Ca3Si2O6(OH)2·2H2O (Cc): theory against experiment

### Volume
| source | value | notes |
|---|---|---|
| r2SCAN | 10.15 Å³/atom | calculated |
| r2SCAN+rVV10 | 10.02 Å³/atom | calculated |
| experiment | 10.23 Å³/atom | diffraction |

### Density
| source | value | notes |
|---|---|---|
| r2SCAN | 2.67 g/cm³ | calculated |
| r2SCAN+rVV10 | 2.7 g/cm³ | calculated |
| experiment | 2.63 g/cm³ | afwillite |
| experiment | 2.64 g/cm³ | afwillite, single crystal, 298 K |
| experiment | 2.62 g/cm³ | afwillite, given as specific gravity |